Calculated properties

SrCaCr2O5 (strontium calcium chromium oxide) in Pmmm
functional: DFT (PBE)
remark: not the ground state
total magnetic moment per atom: 0.53 Bohr magnetons per atom

Fe2Co3Ni in P3m1, +1.5% biaxial strain in the (11-20) plane
functional: DFT-LDA
total magnetic moment per atom: 1.76 Bohr magnetons per atom

V3MnP3 (vanadium manganese phosphide) in C2/m
functional: DFT (PBE)
total magnetic moment per atom: 0.00 Bohr magnetons per atom

C14 ScFe2 in P63/mmc, +2% biaxial strain in the (0001) plane
functional: DFT-LDA
total magnetic moment per atom: 0.75 Bohr magnetons per atom
experiment: ScFe2 (P63/mmc): net moment 0.773 μB/atom (at 4 K, from magnetisation isotherms, on a powder)

MnGaSr2O5F in Pmmm
functional: PW91+U
remark: not the ground state
total magnetic moment per atom: 0.31 Bohr magnetons per atom

Ni3ZnN (nickel zinc nitride) in Pm-3m, fixed Mn3ZnN cell
functional: BLYP
total magnetic moment per atom: 0.00 Bohr magnetons per atom

Fe2SeTe in P3m1
functional: PW91
total magnetic moment per atom: 0.00 Bohr magnetons per atom

CoNiCu2 in P3m1, -2% biaxial strain in the (0001) plane
functional: DFT (PBE)
total magnetic moment per atom: 0.53 Bohr magnetons per atom